Computed values

crystal; space group; case; theory; calculated electronic band gap [eV]; experiment
lithium zinc phosphide; P63mc; -; DFT-PBEsol; 1.07; LiZnP (F-43m): band gap = 2.04 eV (optical measurement at room temperature)
magnesium orthogermanate; Imma; -; HISS+SOC; 5.99; Mg2GeO4 (spinel, Fd-3m): optical gap = 5.1 eV (film, spectroscopic ellipsometry)
LuTiNO2; I212121; on the lattice of LaTiNO2; DFT-HSE06; 2.48; -
lithium cyanamide; R-3m; -; RS-DDH; 6.61; -
Hf3NSc; Cmcm; -; r²SCAN+SOC; 0.00; -
LaYInAl; Imm2; -; DFT-HSE06; 0.00; -
sodium tetraiodoindate; I-4; -; DFT-HSE06; 3.89; -
Sr2Au; Fm-3m; on the lattice of Ba2Au; DFT-HSE06; 0.00; -